{"compound": "CsHgBiBr3Cl3", "space_group": "P1", "system": "on the lattice of RbHgBiBr3Cl3", "method": "r²SCAN+D4", "mean high-frequency relative permittivity": 3.307, "n_avg (long-wavelength limit, mean over directions)": 1.819}
{"compound": "Ta4Zr", "space_group": "P-1, triclinic", "method": "r2SCAN", "cell length a [Å]": 3.329, "lattice parameter b [Å]": 5.589, "c lattice constant [Å]": 5.598, "ρ [g cm⁻³]": 14.26, "nearest-neighbor distance averaged over all atoms [Å]": 2.871, "mean separation ⟨d⟩ between zirconium and its 8 closest neighbors [Å]": 3.004}
{"compound": "Ru2RhNiAl4", "space_group": "Pmm2, orthorhombic", "method": "PBEsol", "calculated bandgap [eV]": 0.0}
{"compound": "PbCaS2", "space_group": "R-3m", "method": "LDA", "E_form [eV per atom]": -1.5}
{"compound": "wolframite-type NiMoO4", "space_group": "P2/c, monoclinic", "system": "(010) in-plane biaxial strain of +2%, no out-of-plane cell relaxation", "method": "HSE06", "remark": "not the ground state", "calculated bandgap [eV]": 3.2, "measured": "unstrained NiMoO4 (P2/c): band gap 1.7 eV (polycrystal, 295 K, optical reflectance edge)"}
{"compound": "Ca2InSbO6", "space_group": "C2/m, monoclinic", "system": "+1.6% equibiaxial strain in (100)", "method": "r²SCAN+D3(BJ)-ATM", "mean high-frequency relative permittivity": 3.911, "n_avg (long-wavelength limit, mean over directions)": 1.978}
{"compound": "Cs2SrSe2O8", "space_group": "R-3m, rhombohedral", "method": "PBEsol", "remark": "doubtful", "mh* (harmonic average over directions) [mₑ]": 8.534}
{"compound": "AgGaSe2", "space_group": "P-4m2, tetragonal", "method": "r2SCAN", "volume per atom [Å³ per atom]": 25, "measured": "AgGaSe2 (I-42d): volume 24.26 Å³/atom (diffraction)"}
{"compound": "In3Al2As5", "space_group": "I-4m2, tetragonal", "method": "PBEsol+D3(BJ)", "calculated bandgap [eV]": 0.5}
{"compound": "BaBiO2Cl", "space_group": "Cmcm, orthorhombic", "method": "r2SCAN", "remark": "without LO-TO splitting", "ω_max(Γ) [cm-1]": 563}
{"compound": "Ge2S3Te", "space_group": "Pm, monoclinic", "method": "HSE06+D3(BJ)", "volume per atom [Å³ per atom]": 21}
{"compound": "WRu2Li", "space_group": "Fm-3m, cubic", "method": "r2SCAN", "E_form [eV per atom]": -0.1}
{"compound": "zircon-type LuVO4", "system": "+1.6% equibiaxial strain in (001)", "method": "HSE06", "remark": "without LO-TO splitting", "ω_max(Γ) [cm-1]": 928, "measured": "unstrained LuVO4 (I41/amd): highest zone-centre phonon 899 cm⁻¹ (Raman)"}
{"compound": "LaScS2", "space_group": "R3m", "system": "on the lattice of LaYS2", "method": "HSE06", "calculated bandgap [eV]": 0.0}
{"compound": "InAlPAs", "space_group": "Pmm2", "system": "-2.4% biaxial strain in the (010) plane", "method": "BEEF-vdW", "calculated Eg (direct) [eV]": 0.895}
{"compound": "Ga4C3", "space_group": "R-3m, rhombohedral", "system": "(0001) in-plane biaxial strain of +1.6%, no out-of-plane cell relaxation", "method": "HSE06", "calculated Eg (direct) [eV]": 1.915, "E(ε) − E(0) [meV per atom]": 8.466, "mean in-plane stress (negative in compression) [GPa]": 6.615}